First-principles data

Crystal, Symmetry, System, Functional, Result, experiment
Mn3Ge, "Pm-3m, cubic", on the lattice of Ni3Ge, BLYP, net moment 1.25 μB per atom, "unstrained Mn3Ge (D0_22, I4/mmm): saturation moment per atom = 0.23 μB (298 K, composition Mn3.4Ge)"
gallium nitride (GaN), "P63/mmc, hexagonal", -, PW91, volume 10.1 Å³ per atom, GaN (P63mc): volume = 11.52 Å³/atom (diffraction)
rock-salt rubidium bromide, "Fm-3m, cubic", -, PBEsol+D3, volume 40.3 Å³ per atom, volume = 40.65 Å³/atom (diffraction)
HfTiSn3S5Se5, P3m1, -0.75% biaxial strain in the (0001) plane, PBE0, theoretical smallest direct gap 1.425 eV, -